First-principles data

According to r²SCAN+D3, Cd12Ge17B8O58 (P-4) has a formation energy from the elements of -1.92 eV atom⁻¹.
At the HSE06+D3 level, Ba(N3)2 (P21/m) shows an optical permittivity ε_opt of 2.90.
According to BEEF-vdW, fcc iridium (Fm-3m) has a G_iso of 212 GPa, an isotropic Young's modulus of 522 GPa, an orientation-averaged Poisson's ratio of 0.232, a C11 of 550 GPa, a C12 of 213 GPa and a C13 of 213 GPa. Experiment gives it a shear modulus of 214 GPa, a Young's modulus of 517 GPa, a Poisson's ratio of 0.26, a C11 of 580 GPa (single crystal, 300 K) and a C12 of 242 GPa (single crystal, 300 K).
According to B3LYP, BaHgS2 (Pmc21) has a lattice constant a of 4.316 Å, a lattice constant b of 14.833 Å and a unit-cell edge length c of 7.551 Å. When it is measured, a = 4.217, b = 14.409, c = 7.335 Å (296 K, diffraction, on the paper's own axes).
At the r²SCAN, corrected for spin-orbit coupling level, CsTa3O6(SeO3)2 (P-3m1) shows a calculated E_g of 3.08 eV.
At the LAK level, tetragonal moly disilicide shows a C33 of 535 GPa, a C44 of 207 GPa and a C66 of 197 GPa. Measurements on it find a C33 of 514.5 GPa, a C44 of 204.2 GPa and a C66 of 193.6 GPa.
According to revPBE+D3, Na2SiO3 (Cmc21) has a formation energy from the elements of -2.38 eV atom⁻¹. Experimentally, it has a formation enthalpy of -1554.9 kJ/mol (298 K).
At the HSEsol level, cubic rubidium hexaiodotellurate(IV) shows a lattice constant a of 11.534 Å.
At the r²SCAN+D3 level, cubic perovskite KMnF3 (Pm-3m) shows a lattice constant a of 4.174 Å. In the lab, KMnF3 (Pm-3m) shows a = 4.187 Å (240 K, diffraction).
According to DFT-HSE06, BaFe12O19 (P63/mmc) (on the r2SCAN+U structure) has a calculated E_g of 2.68 eV.
At the DFT-PBE level, BaCuSF (P4/nmm) shows a lattice constant a of 4.124 Å and a unit-cell edge length c of 9.108 Å. Measurements on it find a = 4.123, c = 9.033 Å.
According to PBE+D3, half-Heusler TiPtSn has a V/N of 19.5 Å³/atom. In experiments on TiPtSn (F-43m), the volume is 19.48 Å³/atom (diffraction).
According to MS2, Pd3Pb (Pm-3m) has a lattice constant a of 4.036 Å. Measurements on it find a = 4.02 Å (synthetic).
At the vdW-DF-cx level, iron digermanide (I4/mcm) shows a local spin moment on Fe of 1.42 μB. When it is measured, the ordered moment is 1.2 μB (for Fe).
At the B3LYP level, rocksalt titanium(III) nitride (Fm-3m) (remark: the same as its TO mode, since it is a metal in this method) shows a zone-centre longitudinal optic mode frequency of 509 1/cm.
At the rVV10 level, wulfenite (lead molybdenum oxide) shows a V/N of 15.4 Å³/atom. Measurements on it find a volume of 14.88 Å³/atom (diffraction).
At the r²SCAN+D4 level, ErBiW2O9 (Pnma) shows a V/N of 13.5 Å³/atom. As measured, it has a volume of 13.79 Å³/atom (293 K, diffraction).
At the LDA+U level, fluorite-type terbium(IV) oxide (4f states included as valence states) shows a local spin moment on Tb of 6.38 μB. Experimentally, it has an ordered moment of 6.25 μB (for Tb).
At the r²SCAN+D3 level, beta-cadmium tellurite (Pnma) shows a lattice constant a of 7.414 Å, a lattice constant b of 14.496 Å and a unit-cell edge length c of 11.018 Å. In the lab, it shows a = 7.458, b = 14.522, c = 11.046 Å (293 K, diffraction, on the paper's own axes).
According to optB86b-vdW, B2 cobalt monoaluminide has a lattice constant a of 2.836 Å. When it is measured, a = 2.86 Å.
At the vdW-DF-cx level, cubic europium titanium oxide shows a lattice constant a of 3.886 Å. When it is measured, a = 3.905 Å (cubic perovskite, 300 K, synchrotron powder x-ray diffraction).
At the rVV10 level, cubic yttrium(III) oxide shows a V/N of 15.3 Å³/atom. As measured, Y2O3 (Ia-3) has a volume of 14.89 Å³/atom (diffraction).
At the DFT (LDA) level, L12 PdAu3 shows a lattice constant a of 3.991 Å.
At the vdW-DF2 level, SiS2-type beryllium dichloride shows a calculated lowest direct bandgap of 6.39 eV.
According to PBE+D3, CsCl-type TiCo has a compression modulus of 178 GPa. Measurements on it find a bulk modulus of 154 GPa.
According to r²SCAN with its own U and V, rutile-type manganous fluoride (based on the r²SCAN + U crystal structure) has a local spin moment on Mn of 4.28 μB. Measurements on it find an ordered moment of 5.12 μB (for Mn, neutron powder diffraction).
According to rev-vdW-DF2, rubidium iron molybdate (P-3m1) has a lattice constant a of 5.722 Å and a unit-cell edge length c of 7.400 Å. Measurements on it find a = 5.69, c = 7.48 Å.
At the r²SCAN0 level, Ti4Ni2O (Fd-3m) shows a lattice constant a of 11.258 Å. In experiments on it, a = 11.3 Å (E9_3).
At the DFT (LDA) level, α-BIBO shows a formation energy from the elements of -2.44 eV atom⁻¹.
At the vdW-DF-cx level, Magnéli phase W10O29 shows a local spin moment on W of 0.00 μB.
At the r²SCAN+rVV10 level, sodium magnesium trifluoride (Pnma) shows a formation energy from the elements of -3.55 eV atom⁻¹. As measured, it has a formation enthalpy of -1716 kJ/mol (298 K).
According to revPBE, La3Se4 (I-43d) has a V/N of 27.5 Å³/atom. Experiment gives it a volume of 26.45 Å³/atom (diffraction).